Calculated properties

Calculations on Mn2AlB2 MAB phase (Cmmm) (+2% uniaxial strain along [100]) with PBEsol yield a D(E) averaged from about 0.2 eV below to about 0.2 eV above EF of 0.545 states/eV per atom, a spin polarization ratio near the Fermi energy of 22.39 %, a highest spin moment of any atom of 0.359 μ_B, an elastic strain energy of 4.038 meV per atom and an applied uniaxial stress (σ > 0 for tension) of 7.316 GPa. In experiments on unstrained Mn2AlB2 (Cmmm), the ordered moment is 0.71 μB (for Mn, at 1.6 K, by neutron diffraction).
With PBEsol, we obtain for orthorhombic Na₃Sr₂CaAsSb₂ (Amm2) a ΔHf of -0.83 eV/atom.
With HSE06, we obtain for rhombohedral cadmium iron silicide (Cd₂Fe₃Si) (R3̄m) (biaxially strained by +1.6% in the (0001) plane) a lowest ω_opt(Γ) (< 0 if imaginary) of 100.0 1/cm.
With PBEsol, we obtain for hexagonal lithium oxide (LiO) (P6̄2m) (+1% strain applied along the [11̄00] axis) an elastic strain energy of 0.251 meV per atom and an applied uniaxial stress (σ > 0 for tension) of 1.554 GPa.
With r2SCAN, we obtain for Na2In4ICl5 (C2/m) a mean interatomic distance between iodine and its 6 nearest neighbouring atoms of 3.285 Å and a mean interatomic distance between chlorine and its 6 nearest neighbouring atoms of 3.100 Å.
With HSE06, we obtain for orthorhombic La-Mg-Zn compound LaMgZn₂ (Amm2) a ΔHf of -0.22 eV/atom.
Calculations on cubic copper oxide (Cu₂O) (Pn3̄m) (+1.5% strain applied along the [111] axis) with PBEsol (remark: without LO-TO splitting) yield a highest-frequency Γ mode without LO–TO splitting of 656 1/cm. Measurements on unstrained Cu2O (cuprite, Pn-3m) find a highest zone-centre phonon of 605 cm⁻¹ (single crystal, infrared reflectance with Kramers-Kronig transformation).
Calculations on CoNi3Ga4Ge4 (I-42m) (-3.6% uniaxial strain along [110], other dimensions held) with TASK yield a D(E) averaged from about 0.4 eV below to about 0.4 eV above EF of 0.415 states/eV per atom.
Calculations on CuHg2GaSe4 (I-42m) with HSE06 yield a calculated lowest direct band-gap energy E_dir of 0.533 eV and a hole effective mass mh* harmonically averaged over directions of 0.133 mₑ.
Calculations on VMo3 (P4/mmm) with vdW-DF3-opt2 yield a D(E) averaged from about 0.2 eV below to about 0.2 eV above EF of 0.508 states/eV per atom and an average band velocity magnitude at EF of 6.754 10⁵ m/s.
Calculations on trigonal lithium zinc bismuth fluoride (LiZnBiF₆) (P3) with SevenNet-0 (machine-learned potential) yield a lowest ω_opt(Γ) (< 0 if imaginary) of 64.84 1/cm.
Calculations on tetragonal K₂Mg₂SbBi (P4mm) with PBEsol yield a bulk modulus of 23 GPa.
With SevenNet-0 (machine-learned potential), we obtain for rhombohedral calcium aluminum phosphide (CaAl₂P₂) (R3̄m) a ΔHf of -0.76 eV/atom.
Calculations on monoclinic CaClI (C2/m) (-3% strain applied along the [001] axis) with r2SCAN+D3(BJ) yield a volume per atom of 33.8 Å³ per atom.
With HSE12s, we obtain for Ni3Sn-type Ti₃In a lowest ω_opt(Γ) (< 0 if imaginary) of 96.80 1/cm.
Calculations on LiScCu4 (F-43m) with PET-OMAD-S (machine-learned potential) yield a bulk modulus of 100 GPa.